NaHClF (space group Pmn2₁) by DFT (LDA) -> cell volume per atom 14.3 Å^3/atom
HfSnS₂Se₂ (space group P-3m1) by r2SCAN+rVV10 -> cell volume per atom 24.1 Å^3/atom
Cd₃HgS₂Te₂ (space group P3m1), uniaxially strained by +2% along [0001] by MACE-MPA-0 (machine-learned potential) -> cell volume per atom 31.8 Å^3/atom
SnSi₆C (space group P-42m), ε_biax = +1.2% in the (001) plane by GFN1-xTB (tight binding) -> cell volume per atom 19.9 Å^3/atom
LaYSb (space group P4/nmm) by r2SCAN+SOC -> cell volume per atom 31.4 Å^3/atom
chalcopyrite-type CuPN₂ by DFT (LDA) -> cell volume per atom 9.3 Å^3/atom
Ca3Au2 (space group P-3m1) by r2SCAN+SOC -> cell volume per atom 27.5 Å^3/atom
Al₂GeS (space group I-42d) by PET-OMAD-S (machine-learned potential) -> cell volume per atom 21.8 Å^3/atom
CuPt-ordered InAlP₂ (space group R3m) by SevenNet-0 (machine-learned potential) -> cell volume per atom 23.5 Å^3/atom
gallium mononitride (GaN) (space group P6₃/mmc) by MACE-MPA-0 (machine-learned potential) -> cell volume per atom 9.7 Å^3/atom [expt.: GaN (P63mc): volume 11.52 Å³/atom (diffraction)]
ferroelectric LiTaO3 (space group R3c), +3% uniaxial strain along [0001] by DFT (LDA) -> cell volume per atom 10.3 Å^3/atom [expt.: unstrained LiTaO3 (R3c): volume 10.56 Å³/atom (diffraction)]
LaCuZnGa₂ (space group I-4m2) by PET-OMat-S (machine-learned potential) -> cell volume per atom 19.3 Å^3/atom
In₅P₂As₂Sb (space group Cm) by DFT-PBEsol -> cell volume per atom 28.2 Å^3/atom
SbNS₂Cl₆ (space group Immm), pressure: 2 GPa by PBEsol+D3 -> cell volume per atom 22.5 Å^3/atom [expt.: SbNS2Cl6 (Immm) at ambient pressure: volume 26.22 Å³/atom (diffraction)]
Hg₂I₄BrCl (space group P1) by HSE06+D3 -> cell volume per atom 41.3 Å^3/atom
CuHg₂AlSe₄ (space group I-42m) by N12 -> cell volume per atom 25.1 Å^3/atom
ZrNbCO (space group P4/mmm) by WC -> cell volume per atom 11.5 Å^3/atom
Ag₄Ta₂AsPO₁₂ (space group P1) by DFT-r2SCAN -> cell volume per atom 14.0 Å^3/atom
NiInCu₂ (space group I-4m2) by HISS -> cell volume per atom 13.5 Å^3/atom
InAl3P2Sb2 (space group Cm), +1% biaxial strain in the (001) plane by DFT-PBEsol -> cell volume per atom 25.9 Å^3/atom
Mo₂VC₂ (space group R-3m) by DFT-HSE06 -> cell volume per atom 10.8 Å^3/atom
silver plumbite (Ag₂PbO₂) (space group C2/c), ε_biax = +2.4% in the (010) plane by PET-OMat-S (machine-learned potential) -> cell volume per atom 18.8 Å^3/atom [expt.: unstrained Ag2PbO2 (C2/c): volume 17.30 Å³/atom (diffraction)]
MgVO2 (space group C2/m), -1% uniaxial strain along [100] by LC-ωPBE -> cell volume per atom 9.6 Å^3/atom
Ca₂IrZn₆ (space group P-3m1) by SevenNet-l3i5 (machine-learned potential) -> cell volume per atom 18.5 Å^3/atom
BaHfS3 (space group R-3c) by DFT-HSE06 -> cell volume per atom 24.6 Å^3/atom
Ti6PdSn (space group Pm-3) by DFT-PBEsol -> cell volume per atom 16.4 Å^3/atom
HfPdCuIn (space group F-43m) by r2SCAN+rVV10 -> cell volume per atom 16.6 Å^3/atom
NiAs-type MgSe (space group P63/mmc), -1.5% biaxial strain in the (0001) plane by DFT-r2SCAN -> cell volume per atom 20.0 Å^3/atom
CaZn₂Al₂ (space group P4/mmm) by DFT (LDA) -> cell volume per atom 17.9 Å^3/atom
RbKH2Cl4 (space group I422) by DFT-r2SCAN -> cell volume per atom 25.0 Å^3/atom
TaMo5 (space group P2/m) by CHGNet 0.3.0 (machine-learned potential) -> cell volume per atom 16.2 Å^3/atom
V₅Ru (space group Cmmm) by r2SCAN+SOC -> cell volume per atom 13.2 Å^3/atom